First-principles data

| compound | symmetry | case | theory | remark | result | experiment |
|---|---|---|---|---|---|---|
| AgInSeTe | R3m | - | PET-OMat-S (machine-learned potential) | - | volume 32.0 Å³ per atom | - |
| TiVSn2O8 | Immm | - | PBEsol | without LO-TO splitting | highest zone-center phonon 761 cm⁻¹ | - |
| HgMgZnS2Se | Pm | - | r2SCANh | - | calculated band gap 1.36 eV | - |
| ZrTi2SSe5 | Cm | - | r2SCAN+rVV10 | - | density 4.957 g/cm³; mean distance to the nearest neighbour 2.526 Å; lattice constant a 13.69 Å; lattice constant b 3.612 Å; lattice constant c 8.692 Å; β of the conventional cell 106.9 ° | - |
| CaLaPdZn2 | Imm2 | (100)-plane biaxial strain: +1.2% | HSE06 | - | lowest optical phonon at the zone centre (negative if imaginary) 71.54 cm⁻¹ | - |
| BaZrAsPO8 | Cm | - | PBEsol | - | volume 15.4 Å³ per atom | - |
| Al4GeO8 | C2/m | - | PBEsol | - | formation energy -2.77 eV per atom | - |
| BaTe | Pm-3m | -1% biaxial strain in the (001) plane | PBEsol | - | volume 35.6 Å³ per atom | unstrained BaTe (Fm-3m): volume 42.62 Å³/atom (diffraction) |
| Ag2PtF6 | R-3 | - | PBEsol | doubtful | hole mass (harmonic mean over directions) 4.547 m_e | - |
| VPd2Pt | P4/mmm | - | PBEsol | - | longitudinal speed of sound in a polycrystal 5.297 km/s; transverse speed of sound in a polycrystal 2.822 km/s; elastic Debye temperature 387.4 K | - |
| CsK2H6N3 | Cm | - | PBEsol | doubtful | hole mass (harmonic mean over directions) 1.455 m_e | - |
| Ba2PtCuSb2 | P-6m2 | - | HSE06 | without LO-TO splitting | highest zone-center phonon 182 cm⁻¹ | - |
| BaSb2O6 | C2/m | - | PBEsol | - | volume 16.2 Å³ per atom | BaSb2O6 (P-31m): volume 15.59 Å³/atom (294 K, diffraction) |
| KCaI2Br | P1 | (001)-plane biaxial strain: +2% | PBEsol | - | volume 41.4 Å³ per atom | - |
| YInGaAlN4 | Pm | - | r2SCAN+D3(BJ) | - | formation energy -0.96 eV per atom | - |
| Ca2Ga3Al | Cm | - | MACE-MPA-0 (machine-learned potential) | without LO-TO splitting | highest zone-center phonon 256 cm⁻¹ | - |